DFT results

- NaBrO3 (space group P2_13, No. 198): HISS theoretical Eg (HISS) 7.17 eV, theoretical Eg^dir − Eg (HISS) 0.00 eV [experimental value: optical gap = 4.85 eV (single crystal, fundamental absorption, indirect transitions, optical absorption)]
- Pb3ZnGe3Si2O14 (space group P321, No. 150): HISS theoretical Eg (HISS) 4.90 eV, theoretical Eg^dir − Eg (HISS) 0.29 eV
- rhombohedral CsGeI3: HISS theoretical Eg (HISS) 1.26 eV, theoretical Eg^dir − Eg (HISS) 0.00 eV [experimental value: band gap = 1.51 eV (20 K, band-edge photoluminescence peak)]